| Crystal | Space group | System | Theory | Atomic volume [Å³/atom] | experiment |
|---|---|---|---|---|---|
| CsY2Te3 | P-3m1 | - | r2SCAN+rVV10 | 35.1 | - |
| HgTe7 | P3121 | - | r2SCAN+rVV10 | 33.4 | - |
| BaCdSe2 | Pnma | - | r2SCAN+rVV10 | 29.6 | - |
| CoZn3 | Pm-3m | - | r2SCAN+rVV10 | 12.5 | - |
| N10Na2Zr7 | C2/m | - | r²SCAN | 13.5 | - |
| CFeO6SeTl | R3 | - | r2SCAN+U+rVV10 | 14.0 | - |
| KAgZnSiO4 | Pc | - | HSE06 | 13.8 | - |
| Hg7MoP12Sb | P-3 | - | r2SCAN+rVV10 | 22.6 | - |
| Ca4H5(NH)(NH2) | Cm | - | r²SCAN | 12.1 | - |
| Mo3N4W | P63mc | - | PBEsol | 9.8 | - |
| Cu16O24PbSr7 | Pmmm | - | r2SCAN+U | 13.3 | - |
| CdCu2Ga6Ti3 | P4/mmm | - | r2SCAN+rVV10 | 14.9 | - |
| AgPb7Al16Se16S16 | P2 | - | HSEsol | 23.9 | - |
| AsKSiTe | P21/c | - | r²SCAN | 32.9 | - |
| Cd5CuMg17S24Tl | P1 | - | r2SCANh | 23.1 | - |
| O22Sr7W5 | P-1 | - | HSE06 | 15.9 | - |
| Ga2In3Li3Nb4O8 | P-3 | - | r²SCAN | 13.2 | - |
| V2S3 (divanadium trisulfide) | P6322 | - | r²SCAN | 16.2 | - |
| ScZrW3C5 | P3m1 | - | r²SCAN | 11.1 | - |
| AsCo2Mn | Fm-3m | - | r²SCAN | 11.8 | - |
| Y2Zr4C5F2 | R-3m | - | r2SCAN+rVV10 | 13.6 | - |
| NbTe2 | P63/mmc | - | r2SCAN+rVV10 | 27.8 | NbTe2 (C2/m): volume 26.20 Å³/atom (diffraction) |
| Hg2Ta2O7 | Fd-3m | - | r2SCAN+rVV10 | 13.0 | - |
| Ba2CuRuO6 | P63/mmc | - | r2SCANh | 13.1 | - |
| CsCl-type CoTi | - | spin-restricted | r²SCAN | 12.8 | - |
| Hg(NH2)Cl (mercury amide chloride) | Pmma | - | vdW-DF3-opt2 | 15.1 | - |
| Sc5Se4Te4 | P1 | - | r2SCAN+rVV10 | 27.1 | - |
| BaHfNaO6Ta | F-43m | - | HSE06 | 13.5 | - |
| Al2Pa | P6/mmm | - | r²SCAN | 20.1 | - |
| Nb2Cu2GeSi | P4mm | - | r²SCAN | 14.3 | - |
| SSeZr4 | P4mm | - | r²SCAN | 20.8 | - |
| AgCrSe2 (silver chromium diselenide) | R3m | - | r2SCAN+rVV10 | 20.8 | volume 20.74 Å³/atom (300 K, diffraction) |